Cd5Mn2Fe8Ga6S28 (P1)
functional: HSE06
computed band-gap energy: 2.08 eV

Ni2WO4(O2) (Pc)
functional: r2SCAN+U
computed band-gap energy: 1.65 eV

Ca2AlVO6 (I41/a)
functional: HSE06
computed band-gap energy: 3.58 eV

O3-NaCoO2
functional: GW (G₀W₀@HSE06)
computed band-gap energy: 4.28 eV

ZnRh2SiS6 (Imma)
functional: r2SCAN+rVV10
computed band-gap energy: 1.08 eV

Co2Sc2Se5 (Cm)
functional: r2SCAN+rVV10
computed band-gap energy: 0.71 eV

Sb2Se2S (P-3m1)
functional: G0W0 with spin-orbit coupling
computed band-gap energy: 0.30 eV
experiment: Sb2Se2S (alloy, Pnma): band gap 1.25 eV (nanostructure, optical absorption)

Ag3ZrNbS5 (Cm)
functional: r2SCAN+rVV10
computed band-gap energy: 0.00 eV